{"compound": "SnAu", "space_group": "Pm3̄m", "method": "PBEsol", "density of states within about 0.2 eV of the Fermi energy [states/eV per atom]": 0.418, "Fermi-surface average of vF [10⁵ m/s]": 12.49, "arithmetic mean of the Voigt and Reuss shear moduli [GPa]": 5.62, "polycrystalline Young's modulus (Hill) [GPa]": 16.53, "energy difference ΔE with respect to the P63/mmc phase [meV per atom]": 151.3, "Poisson's ratio from the Hill-averaged bulk and shear moduli": 0.470, "expt.": "SnAu (P63/mmc): Young's modulus 87 GPa (nanoindentation); SnAu (δ, P63/mmc): Poisson's ratio 0.3 (polycrystal, resonance)"}
{"compound": "EuIr2Sb2", "space_group": "I4/mmm", "method": "PBEsol", "mass density [g/cc]": 11.85, "mean nearest-neighbour distance [Å]": 2.749, "a-axis length [Å]": 4.172, "unit cell dimension c [Å]": 12.55, "mean distance between the iridium site and the 4 closest atoms [Å]": 2.599}